Computed values

* AgHg2BSe4 in I-4, -1.6% isotropic strain within the (001) plane: DFT-HSE06 theoretical direct band gap 0.711 eV, energy difference ΔE with respect to the unstrained lattice 2.657 meV per atom, avg. in-plane stress (+ = tension) -1.125 GPa
* GeSi7 in Cm, -0.8% isotropic strain within the (001) plane: HLE17 theoretical direct band gap 1.832 eV
* Ba2BiTaO6 in C2/m, +1% biaxial strain in the (100) plane: DFT-HSE06 theoretical direct band gap 3.571 eV; vs experiment: Ba2BiTaO6 (R-3): band gap = 3.2 eV (film, 40 nm, optical absorption)
* Al2Ga2SbAs3 in Pmm2, +1.5% biaxial strain in the (001) plane, other dimensions held: rSCAN theoretical direct band gap 0.841 eV
* MgCd3S3Se in P3m1, pressure: 1 GPa: DFT-HSE06 theoretical direct band gap 2.047 eV
* Te2Se in P63mc, uniaxial [1-100] strain of +2%: rSCAN theoretical direct band gap 0.643 eV
* Ga2Se2Te in I41md: B3PW91 theoretical direct band gap 2.966 eV
* Cs2ThBr5I in I4mm: PBE0 theoretical direct band gap 5.591 eV